Computed values

When BaTaNO2 (P4mm) is calculated with SevenNet-0+D3(BJ) (machine-learned potential), the cell volume per atom is 14.1 Å³/atom. When CuAlS₂ (P4₂/m, No. 84) is calculated with PBEsol, the cell volume per atom is 22.5 Å³/atom. In experiments on CuAlS2 (I-42d), the volume is 18.38 Å³/atom (diffraction). When AgCu2Sn2 (P-6m2) is calculated with HSE12s, the cell volume per atom is 19.9 Å³/atom. We ran HSE06 on Zn2SnGeSb4 (I-4) and found that its cell volume per atom is 30.2 Å³/atom. We ran MACE-MPA-0 (machine-learned potential) on MgCr₂SnO₆ (R3, No. 146) and found that its cell volume per atom is 10.9 Å³/atom. We ran MACE-MPA-0 (machine-learned potential) on orthorhombic Cu₃Ge (-1.5% strain applied along the [001] axis) and found that its cell volume per atom is 12.8 Å³/atom. When In₂Al₅Sb₄As₃ (R3m, No. 160) is calculated with r2SCAN+D4, the cell volume per atom is 27.9 Å³/atom. We ran HSE03 on LaAuNiZn (R3m, No. 160) and found that its cell volume per atom is 20.4 Å³/atom. We ran MEAM (force field) on Cr2Mn (Cmcm) (+0.8% biaxial strain in the (010) plane) and found that its cell volume per atom is 12.3 Å³/atom. When ordered Mg₃Ga₀.₅Al₀.₅ (P4/mmm, No. 123) is calculated with PET-MAD-S 1.6 (machine-learned potential), the cell volume per atom is 20.3 Å³/atom. We ran PBEsol on Rb₂TeBr₄I₂ (C2/m, No. 12) and found that its cell volume per atom is 37.3 Å³/atom. When HfRuAl₂ (F4̄3m, No. 216) is calculated with r2SCAN, the cell volume per atom is 15.6 Å³/atom. When Ga₅N₂As₂Sb (R3m, No. 160) is calculated with PET-OMAD-S (machine-learned potential), the cell volume per atom is 18.7 Å³/atom. We ran r2SCAN on VSe (P6̄m2, No. 187) and found that its cell volume per atom is 15.5 Å³/atom. Measurements on VSe (P63/mmc) find a volume of 16.59 Å³/atom (diffraction). When ZnAl₃ (C2/m, No. 12) is calculated with vdW-DF, the cell volume per atom is 16.9 Å³/atom. When ScHf₄Ti (Amm2, No. 38) ((100)-plane biaxial strain: +1.2%) is calculated with PET-OMat-S (machine-learned potential), the cell volume per atom is 22.1 Å³/atom. When MgHfIrGa (F4̄3m, No. 216) is calculated with MS0, the cell volume per atom is 16.3 Å³/atom. When 1T-PtSe₂ (+1.5% strain applied along the [112̄0] axis) is calculated with HSE06+D3(BJ) (remark: doubtful: it relaxed to a cell whose proportions differ from the given one's by over 8%), the cell volume per atom is 19.1 Å³/atom. In experiments on unstrained PtSe2 (P-3m1), the volume is 20.18 Å³/atom (diffraction). When Ta2W2S7Se (P3m1) is calculated with rVV10, the cell volume per atom is 19.7 Å³/atom. When ZnCdHgSe2Te (Cm) is calculated with LDA, the cell volume per atom is 27.5 Å³/atom. We ran PET-MAD-S 1.6 (machine-learned potential) on Lu4Se5S (Pm) and found that its cell volume per atom is 26.8 Å³/atom. When Si₂CGe (Pmn2₁, No. 31) (+1.2% strain applied along the [010] axis) is calculated with PBEsol, the cell volume per atom is 14.6 Å³/atom. When Na₂Ag₃Br₅ (C2/m, No. 12) is calculated with MACE-MPA-0 (machine-learned potential), the cell volume per atom is 26.1 Å³/atom. We ran r2SCAN on Cs₂NaInH₆ (Fm3̄m, No. 225) (at 4.5 GPa) and found that its cell volume per atom is 15.1 Å³/atom. We ran LDA on TiAlB₄ (P6/mmm, No. 191) ((2+2) SL) and found that its cell volume per atom is 8.2 Å³/atom. When SnSi3 (P-3m1) is calculated with r2SCAN, the cell volume per atom is 23.5 Å³/atom. When Ti₅Pt₃ (P4̄m2, No. 115) is calculated with EAM (force field), the cell volume per atom is 16.8 Å³/atom. We ran SCAN+rVV10 on ordered In₀.₅Al₀.₅Sb₀.₂₅As₀.₇₅ (Cm, No. 8) and found that its cell volume per atom is 26.7 Å³/atom. When CaCuC2 (Amm2) is calculated with vdW-DF3-opt1, the cell volume per atom is 12.7 Å³/atom. When Ba₂SeH₂ (I4/mmm, No. 139) is calculated with B1WC, the cell volume per atom is 23.2 Å³/atom. We ran LDA on cubic RbTaO₃ and found that its cell volume per atom is 12.7 Å³/atom. As measured, RbTaO3 (C2/m) has a volume of 16.53 Å³/atom (diffraction). We ran rev-vdW-DF2 on S (Cmme) (at 8 GPa) and found that its cell volume per atom is 18.9 Å³/atom. When S (Fddd) at ambient pressure is measured, the volume is 25.32 Å³/atom (diffraction).